First-principles data

When Cu2GeS3 [Imm2] is calculated with hybrid DFT (HSE06) (remark: doubtful), the computed smallest direct gap is 0.644 eV. Experimentally, Cu2GeS3 (Cc) has a band gap of 1.65 eV (powder, 295 K, quantum-efficiency edge).
We ran DFT (r2SCAN) on ScRhPt2 [P4/mmm] (+1% uniaxial strain along [100]) and found that its electronic DOS in a window of about ±0.2 eV centered on the Fermi energy is 0.808 states/eV per atom, its mean Fermi velocity ⟨v_F⟩ is 4.427 10⁵ m/s, its E_strain is 1.007 meV/atom and its σ (uniaxial, tension positive) is 2.127 GPa.
When NbSnSSe3 [P3m1] is calculated with rVV10 (remark: doubtful: it relaxed to a cell whose proportions differ from the given one's by over 8%), the electronic DOS in a window of about ±0.2 eV centered on the Fermi energy is 0.474 states/eV per atom.
We ran DFT (PBEsol) on Sr2Mg2Au2Si3Ge [C2] and found that its electronic DOS in a window of about ±0.4 eV centered on the Fermi energy is 0.236 states/eV per atom, its G_H is 46.73 GPa, its E_Hill is 115.3 GPa, its ω_max(Γ) of the simulation cell is 407.4 1/cm, its mixing energy relative to SrMgAuSi2 and SrMgAuGe2 in the I-4m2 structure is -0.750 meV/atom and its Poisson's ratio (Voigt–Reuss–Hill average) is 0.234.
We ran DFT (PBEsol) on CuInGa4O8 [F-43m] and found that its ω_max(Γ) of the simulation cell is 695.0 1/cm, its maximum local spin moment is 0.071 μ_B, its Poisson's ratio (Voigt–Reuss–Hill average) is 0.361, its longitudinal acoustic velocity (polycrystalline average) is 6.195 km s⁻¹, its S-wave velocity of the polycrystalline material is 2.889 km s⁻¹ and its Debye characteristic temperature from elastic data is 437.0 K.
When tetragonal TlF (thallium(I) fluoride) [No. 129] (at a pressure of 2 GPa) is calculated with DFT (LDA) (remark: without LO-TO splitting), the highest optical phonon frequency at Γ is 249 1/cm.
We ran r2SCAN+rVV10 on Al4N2PAs [Pmm2] and found that its electronic DOS in a window of about ±0.4 eV centered on the Fermi energy is 0.097 states/eV per atom.
When sphalerite-type cadmium telluride is calculated with MS2, the computed E_g is 1.0 eV. Experiment gives it a band gap of 1.5 eV (zinc blende).
When CdZnTe2 [I-42d] is calculated with DFT (r2SCAN), the theoretical density is 5.668 g cm⁻³, the mean NN distance is 2.699 Å, the lattice parameter along the a axis is 6.353 Å, the lattice constant c is 12.57 Å and the mean Cd–neighbor distance (4 nearest neighbors) is 2.834 Å.
We ran PBEsol on HSE06 bands with spin–orbit coupling on trigonal AlSiCN [No. 156] (-0.8% uniaxial deformation along [11-20]) and found that its spherically averaged electron mobility μ_n (300 K) is 466.4 cm2/V·s, its μ_e along the stress axis at room temperature is 424.5 cm2/V·s, its mean transverse electron mobility (⊥ to the loading axis, 300 K) is 487.3 cm2/V·s, its hole mobility at room temperature averaged over x, y and z is 128.1 cm2/V·s and its hole mobility along the stress direction at room temperature is 273.7 cm2/V·s.
When orthorhombic La3SnO [No. 44] is calculated with DFT (PBEsol) (remark: without LO-TO splitting), the highest optical phonon frequency at Γ is 342 1/cm.
We ran PET-OMAD-S (machine-learned potential) on cubic MgTe (magnesium telluride) [No. 216] and found that its mean phonon thermal conductivity κ_ph at a temperature of 300 K is 10.03 W/(m K) and its mean phonon thermal conductivity κ_ph at room temperature, excluding phonon-isotope scattering is 10.35 W/(m K).